First-principles data

zircon-type holmium orthovanadate; BEEF-vdW; cell parameter a: 7.189 angstrom; c lattice constant: 6.324 angstrom; vs lab value: a = 7.123, c = 6.289 Å (zircon, powder XRD)